[HSE06] NiGeO3 [R-3]: unit-cell parameter a = 4.919 angstrom, unit cell dimension c = 13.73 angstrom, crystal density = 6.210 g/cm3, mean nearest-neighbour (NN) spacing = 1.890 angstrom, minimum atomic pair distance r_min = 1.857 angstrom
[r2SCAN] Y3Fe4Si4 [I-42m], Sc at the Y position, on 1 of 9 sublattice sites: unit-cell parameter a = 7.088 angstrom, unit cell dimension c = 6.989 angstrom, ⟨d⟩ from the doped site to its 8 NNs = 2.835 angstrom, atomic volume change ΔΩ/Ω_0 = -0.921 %
[r2SCAN+D3(BJ)] USb2O6 [C2/m]: unit-cell parameter a = 13.57 angstrom, length of lattice vector b = 3.978 angstrom, unit cell dimension c = 5.090 angstrom, crystal density = 7.195 g/cm3, mean nearest-neighbour (NN) spacing = 1.935 angstrom, β (conventional cell) = 104.0 deg [experimental value: a = 13.49, b = 4.003, c = 5.142 Å (crystal structure determination, on the paper's own axes)]
[r2SCAN] WPtCu [P4/nmm]: unit-cell parameter a = 2.754 angstrom, unit cell dimension c = 11.22 angstrom
[PBEsol] AgAuTe [C2/m]: unit-cell parameter a = 7.521 angstrom, length of lattice vector b = 6.658 angstrom, unit cell dimension c = 5.638 angstrom, crystal density = 10.36 g/cm3, mean nearest-neighbour (NN) spacing = 2.683 angstrom, β (conventional cell) = 101.0 deg
[r2SCAN] LaMo2Si2C [P4/mmm], Sn substituting for Si, 1 in 8: unit-cell parameter a = 4.254 angstrom, unit cell dimension c = 5.556 angstrom, ⟨d⟩ from the doped site to its 5 NNs = 2.725 angstrom, atomic volume change ΔΩ/Ω_0 = 2.236 %
[PBEsol] Co4Pt5Zn [P4/mmm], Fe at the Pt position (site 1 of 3), 10% Fe-doped: unit-cell parameter a = 2.678 angstrom, unit cell dimension c = 18.09 angstrom, ⟨d⟩ from the doped site to its 12 NNs = 2.598 angstrom, atomic volume change ΔΩ/Ω_0 = -1.429 %
[HSE06+D3] HfSn2Se6 [R-3]: unit-cell parameter a = 6.587 angstrom, unit cell dimension c = 19.24 angstrom, crystal density = 6.131 g/cm3, mean nearest-neighbour (NN) spacing = 2.692 angstrom, average layer-to-layer distance = 6.413 angstrom
[r2SCAN] Ca4AuAg2In [R-3m], Ga at the Au position, on 1 of 4 sublattice sites: unit-cell parameter a = 5.247 angstrom, unit cell dimension c = 25.61 angstrom, ⟨d⟩ from the doped site to its 8 NNs = 3.171 angstrom, atomic volume change ΔΩ/Ω_0 = 0.466 %
[r2SCAN] SrTa4O11 [P6322], Au at the Ta position (site 1 of 2), on 1 of 8 sublattice sites: unit-cell parameter a = 6.252 angstrom, unit cell dimension c = 12.32 angstrom, ⟨d⟩ from the doped site to its 6 NNs = 1.988 angstrom, atomic volume change ΔΩ/Ω_0 = -0.635 %
[HSE06+D3] YI3 [R-3]: unit-cell parameter a = 7.586 angstrom, unit cell dimension c = 21.56 angstrom, crystal density = 4.355 g/cm3, mean nearest-neighbour (NN) spacing = 3.024 angstrom, average layer-to-layer distance = 7.186 angstrom [experimental value: a = 7.505 Å (powder, Debye-Scherrer X-ray diffraction), density = 4.62 g/cm³ (trigonal)]
[HSE06] Ba2SbSnP [P21/m]: unit-cell parameter a = 7.625 angstrom, length of lattice vector b = 4.578 angstrom, unit cell dimension c = 11.54 angstrom, crystal density = 4.794 g/cm3, mean nearest-neighbour (NN) spacing = 2.858 angstrom, β (conventional cell) = 110.1 deg
[r2SCAN] CdIn4Sb4S [R3m]: unit-cell parameter a = 4.573 angstrom, unit cell dimension c = 55.32 angstrom, crystal density = 5.423 g/cm3, mean nearest-neighbour (NN) spacing = 2.743 angstrom, minimum atomic pair distance r_min = 2.515 angstrom
[r2SCAN+D3(BJ)] NbWV2S8 [P3m1]: unit-cell parameter a = 3.214 angstrom, unit cell dimension c = 24.33 angstrom
[PBEsol] MnWN2 [P63/mmc]: unit-cell parameter a = 2.830 angstrom, unit cell dimension c = 10.59 angstrom [experimental value: a = 2.922, c = 10.897 Å (β, X-ray powder diffraction)]
[r2SCAN] Ag6TaNbTe8 [P-4m2], Pb substituting for Ag (site 1 of 3), 1 in 12: unit-cell parameter a = 9.033 angstrom, unit cell dimension c = 6.882 angstrom, ⟨d⟩ from the doped site to its 4 NNs = 3.034 angstrom, atomic volume change ΔΩ/Ω_0 = 5.651 %
[r2SCAN] In2Al2BAs5 [R3m]: unit-cell parameter a = 4.024 angstrom, unit cell dimension c = 49.87 angstrom
[r2SCAN] NbFeIrAl [F-43m]: unit-cell parameter a = 6.108 angstrom, crystal density = 10.72 g/cm3, mean nearest-neighbour (NN) spacing = 2.645 angstrom, minimum atomic pair distance r_min = 2.645 angstrom
[r2SCAN] 4H-SiC [P63mc], Mn substituting for Si (site 2 of 2), 1 in 16: unit-cell parameter a = 3.084 angstrom, unit cell dimension c = 10.12 angstrom, ⟨d⟩ from the doped site to its 4 NNs = 1.965 angstrom, atomic volume change ΔΩ/Ω_0 = 0.911 %
[r2SCAN] Sc2NiAs [Amm2]: unit-cell parameter a = 3.836 angstrom, length of lattice vector b = 3.705 angstrom, unit cell dimension c = 9.938 angstrom, crystal density = 5.256 g/cm3, mean nearest-neighbour (NN) spacing = 2.596 angstrom, minimum atomic pair distance r_min = 2.485 angstrom
[r2SCAN] In3Al3P5As [P1], Pb at the In position (site 2 of 3), on 1 of 6 sublattice sites: unit-cell parameter a = 4.046 angstrom, length of lattice vector b = 7.071 angstrom, unit cell dimension c = 10.74 angstrom, ⟨d⟩ from the doped site to its 4 NNs = 2.699 angstrom, atomic volume change ΔΩ/Ω_0 = 1.499 %
[r2SCAN] ScCoNiGa [F-43m]: unit-cell parameter a = 5.994 angstrom
[r2SCAN] ordered AlP0.5As0.5 [P3m1]: unit-cell parameter a = 3.936 angstrom, unit cell dimension c = 25.87 angstrom
[r2SCAN] MoAl5 [P6322], vanadium at the Mo position, on 1 of 6 sublattice sites: unit-cell parameter a = 4.865 angstrom, unit cell dimension c = 8.839 angstrom, ⟨d⟩ from the doped site to its 12 NNs = 2.759 angstrom, atomic volume change ΔΩ/Ω_0 = -0.233 %
[r2SCAN] PtAl8 [I4/mmm]: unit-cell parameter a = 8.400 angstrom, unit cell dimension c = 3.950 angstrom
[HSE06] CaTiF6 [Fm-3m]: unit-cell parameter a = 8.262 angstrom, crystal density = 2.378 g/cm3, mean nearest-neighbour (NN) spacing = 1.917 angstrom, minimum atomic pair distance r_min = 1.868 angstrom
[r2SCAN] Zr6CoSi2 [P31m], Zn at the Co position, on 1 of 6 sublattice sites: unit-cell parameter a = 7.498 angstrom, unit cell dimension c = 3.571 angstrom, ⟨d⟩ from the doped site to its 6 NNs = 2.720 angstrom, atomic volume change ΔΩ/Ω_0 = 0.649 %
[r2SCAN] MgZr2In [P4/mmm], Zn at the In position, on 1 of 8 sublattice sites: unit-cell parameter a = 4.419 angstrom, unit cell dimension c = 4.424 angstrom, ⟨d⟩ from the doped site to its 12 NNs = 3.084 angstrom, atomic volume change ΔΩ/Ω_0 = -1.075 %
[r2SCAN] Rh3Si [I4/mcm]: unit-cell parameter a = 5.178 angstrom, unit cell dimension c = 7.955 angstrom, crystal density = 10.49 g/cm3, mean nearest-neighbour (NN) spacing = 2.450 angstrom, minimum atomic pair distance r_min = 2.403 angstrom
[r2SCAN] Sc2Ni3Cu3 [R32]: unit-cell parameter a = 7.078 angstrom, unit cell dimension c = 7.446 angstrom, crystal density = 7.041 g/cm3, mean nearest-neighbour (NN) spacing = 2.471 angstrom, average distance from Sc to its 12 nearest neighbors = 2.704 angstrom
[r2SCAN] Ti4NO [I41md]: unit-cell parameter a = 6.985 angstrom, unit cell dimension c = 6.016 angstrom, crystal density = 5.011 g/cm3, mean nearest-neighbour (NN) spacing = 2.056 angstrom, minimum atomic pair distance r_min = 2.055 angstrom
[r2SCAN] TiNiSi [P-62m]: unit-cell parameter a = 6.056 angstrom, unit cell dimension c = 3.668 angstrom, crystal density = 5.757 g/cm3, mean nearest-neighbour (NN) spacing = 2.412 angstrom, minimum atomic pair distance r_min = 2.324 angstrom